compound & space group & case & theory & remark & result & experiment \\
\hline
SbBO3 & P-1 & sheet, 2 layers & HSE03 & - & ionisation energy 6.45 eV & - \\
MgY$_2$Rh$_4$P$_3$ & C222 & Hf$_{\mathrm{Y}}$, on 1 of 6 sublattice sites & DFT (r2SCAN) & - & density of states N(E) averaged over approximately E$_F$ ± 0.4 eV 0.417 states/eV per atom & - \\
Ir$_2$Sn$_3$ & C2/c & - & DFT (LDA) & - & density of states N(E) averaged over approximately E$_F$ ± 0.2 eV 0.386 states/eV per atom & - \\
Th$_3$N$_4$ & R$\bar{3}$m & P$_{\mathrm{N}}$ (3-fold site), with 25% phosphorus & DSH & - & calculated largest E$_g$ near the Fermi energy 2.135 eV; calculated energy gap between occupied and unoccupied states 2.135 eV & undoped Th3N4 (R-3m): band gap = 1.7 eV \\
Ga$_2$Te$_5$ & I4/m & Ru$_{\mathrm{Ga}}$, on 1 of 8 sublattice sites & vdW-DF2 & doubtful: it includes the strain energy of another functional's geometry & ΔE$_{sub}$ 1.89 eV & - \\
ordered InP$_{0.125}$As$_{0.75}$Sb$_{0.125}$ & Fmm2 & neutral P$_{\mathrm{As}}$ (site 1 of 2), 32-atom supercell & hybrid DFT (HSE06) & - & calculated largest E$_g$ near the Fermi energy 0.398 eV; calculated energy gap between occupied and unoccupied states 0.398 eV & - \\
Ta$_5$In & C2/m & Mo$_{\mathrm{Ta}}$ (site 1 of 3), on 1 of 20 sublattice sites & DFT (r2SCAN) & - & ΔE$_{sub}$ -0.06 eV & - \\
LuOBr & R$\bar{3}$m & nanosheet, number of layers: 2 & r²SCAN+D3(BJ) & - & m$_h$* (harmonic average over directions) 1.296 m₀ & - \\